DFT results

compound  space group  system  method  remark  result  experiment
Hf4InSn  No. 124  -  PBEsol  -  energy of formation -0.21 eV per atom  -
Fe5Sn  No. 164  neutral Sn antisite on the Fe site (next to 8 Fe and 3 Sn), 36-atom cell  AM05  -  density of states within about 0.4 eV of the Fermi level 0.768 states/eV per atom; spin polarisation near the Fermi level -23.81 %; largest spin moment on one atom 2.466 μB  -
NbV2Ga2  -  (001) film, about 10 Å thick ({110} on the underlying tetragonal axes), with Ta for the outermost V  PBEsol  -  work function 3.78 eV  -
Ir4Ni4Pd  No. 139  -  r2SCAN  -  calculated band gap 0.00 eV  -
KCuO2  Cmcm  (100) surface, 11.2 Å film  r2SCAN  -  calculated band gap 0.52 eV  -
Sc3NiAu2(10-10) slab  No. 164  8.0 Å film  HSE06  doubtful: it includes the strain energy of another functional's geometry  surface energy 1.34 J/m²  -
LiMnCl3  No. 148  -  PBEsol  -  elastic constant C44 13.94 GPa; highest zone-centre vibration of the computed cell 272.8 cm⁻¹; largest spin moment on one atom 4.417 μB; magnetocrystalline anisotropy (positive for an easy axis) 0.001 meV/atom; magnetocrystalline anisotropy per volume (positive for an easy axis) 0.012 MJ/m³; orbital moment of the most magnetic element 0.003 μB  -
Mo2GaC MAX phase(10-10) slab  -  5.3 Å film  r2SCAN  -  calculated band gap 0.00 eV  bulk Mo2GaC (P63/mmc): band gap 0 eV (a metal, no gap)
RhBiS2  No. 166  -  PBEsol+SOC  -  density of states within about 0.4 eV of the Fermi level 0.299 states/eV per atom  -
HfZr7C4N  No. 160  -  r2SCAN+SOC  doubtful: it includes the strain energy of another functional's geometry  energy of formation -1.04 eV per atom  -
Co20Al3B6  Fm-3m  N substituting for B, 1 in 6  PBEsol  -  density of states within about 0.4 eV of the Fermi level 1.081 states/eV per atom; spin polarisation near the Fermi level -39.31 %; net spin moment of the cell 16.48 μB; largest spin moment on one atom 1.194 μB  -
CsUAuSe3  Cmcm  (110) surface, 12.0 Å film  LDA  -  net moment 0.33 μB per atom  -
HfTiMoSi6  No. 3  neutral Mo antisite on the Hf site, 36-atom cell, from the pure elements  BEEF-vdW  doubtful: it includes the strain energy of another functional's geometry  defect formation energy -0.12 eV  -
Ba3Ti2InO9  No. 164  neutral B interstitial, 30-atom cell  vdW-DF2  -  density of states within about 0.4 eV of the Fermi level 0.093 states/eV per atom; spin polarisation near the Fermi level 13.64 %; net spin moment of the cell 1 μB; largest spin moment on one atom 0.572 μB  -
TiMn2Pt3  Cmmm  -  PBEsol  not the ground state  density of states within about 0.4 eV of the Fermi level 0.736 states/eV per atom; spin polarisation near the Fermi level -19.13 %; shear modulus (Hill average) 86.50 GPa; Young's modulus (Hill average) 224.5 GPa; largest spin moment on one atom 3.712 μB; Poisson's ratio (Hill average) 0.298  -
WNi6Ga  No. 123  -  PBEsol  -  volume 11.3 Å³ per atom  -